Computed values

- LaI3 (P63/m): r²SCAN+rVV10 mean atomic volume 39.6 Å3/atom
- cesium monoxide (Fd-3m): PBE mean atomic volume 36.7 Å3/atom; vs measured: Cs2O (R-3m): volume = 33.10 Å³/atom (diffraction)
- MgIrAl (Pnma): r²SCAN mean atomic volume 15.5 Å3/atom
- WTeSe (R3m): r²SCAN+D4 mean atomic volume 23.2 Å3/atom
- CuFeF<sub>4</sub> (P2<sub>1</sub>/c): r²SCAN+U mean atomic volume 10.9 Å3/atom
- KCr<sub>3</sub>O<sub>4</sub> (Pmmm): r²SCAN+U mean atomic volume 12.8 Å3/atom
- Li<sub>2</sub>EuO<sub>2</sub> (P-3m1): r²SCAN mean atomic volume 11.6 Å3/atom
- K<sub>4</sub>ZnP<sub>2</sub> (R-3m): PBE mean atomic volume 34.9 Å3/atom; vs measured: volume = 34.53 Å³/atom (diffraction)
- LaTi<sub>3</sub>Bi<sub>4</sub> (Fmmm): PBE mean atomic volume 24.9 Å3/atom
- CaTaS3 (Cmcm): r²SCAN mean atomic volume 21.1 Å3/atom
- C<sub>2</sub>N<sub>2</sub>SeS<sub>2</sub> (Pnma): r²SCAN+D4 mean atomic volume 19.4 Å3/atom; vs measured: volume = 20.39 Å³/atom (diffraction)
- (H<sub>3</sub>O)K<sub>3</sub>(HSO<sub>4</sub>)<sub>4</sub> (P1): r²SCAN+rVV10 mean atomic volume 11.8 Å3/atom